Computed values

Formula; Symmetry; System; experiment; Method; Remark; Calculated band gap Eg [eV]
NbV2; I41/amd; -; -; HISS; -; 0.00
AgLuPd2; P4/mmm; -; -; TM; -; 0.00
Al5Cu; P-3m1; -; -; DFT-LDA; -; 0.00
RuB2-type osmium diboride; -; at a pressure of 3 GPa; OsB2 (Pmmn) at ambient pressure: band gap = 0 eV (a metal, no gap); HSE06 hybrid DFT; -; 0.00
As2Hg3In3PSe3; Cm; +4.5% (010) biaxial strain, out-of-plane dimension fixed; -; HISS+SOC; -; 0.25
Zr2Nb2CN3; Cmmm; -; -; HSEsol; -; 0.00
MnGa2O4 (manganese gallate); P-3m1; -; -; PBEsol+DMFT; not the ground state; 0.71
Y4Sn2N; I4/mmm; on the lattice of Y4Ge2N; -; DFT-LDA; -; 0.00
Hg4Se3Te; R3m; +2.4% (11-20) biaxial strain, out-of-plane dimension fixed; -; HSE06 hybrid DFT; -; 0.00
Ga4InP2Sb3; Imm2; -; -; HSE06 hybrid DFT; -; 0.63
AlGaO4Zn; Imma; -; -; HSE06 hybrid DFT; -; 5.11
BaCu2P4; Fddd; -; -; HSEsol; -; 0.62